Compound, Space group, Case, Theory, Remark, Highest-frequency Γ mode without LO–TO splitting [cm-1], lab value
CuSnBi, F-43m, 1.5 GPa, PBEsol+D3(BJ), without LO-TO splitting, 132, -
CaInSnH, P3m1, -, HISS, without LO-TO splitting, 1247, -
kesterite Ag2ZnSiS4, -, -, PET-OMat-S (machine-learned potential), without LO-TO splitting, 470, -
chalcopyrite silver indium telluride, -, 1 GPa, HSE06, without LO-TO splitting, 171, AgInTe2 (I-42d) at ambient pressure: highest zone-centre phonon = 168 cm⁻¹ (far-infrared reflectivity)
Sn2Si3C4Ge, P3m1, -, PET-MAD-S 1.6 (machine-learned potential), without LO-TO splitting, 863, -
LaAu2Zn2, I4/mmm, "+1.5% uniaxial strain along [001], other dimensions held", r2SCAN, without LO-TO splitting, 156, -
Mo2PtAg, Pmm2, -, EAM (force field), without LO-TO splitting, 198, -
SrMgIn2, Fm-3m, -, LDA, without LO-TO splitting, 155, -
CdFe2SiP, I4mm, -, HSE06, without LO-TO splitting, 444, -
ordered In0.5Ga0.5P0.5As0.5, R3m, "(0001) biaxial strain, ε = -4.5%", HSE06, without LO-TO splitting, 380, -
Fr5CuO2Po, P4/mmm, -, PBEsol, without LO-TO splitting, 599, -
ordered Cd0.25Hg0.25Zn0.5Se, P3m1, -, PET-OMAD-S+D3(BJ) (machine-learned potential), without LO-TO splitting, 235, -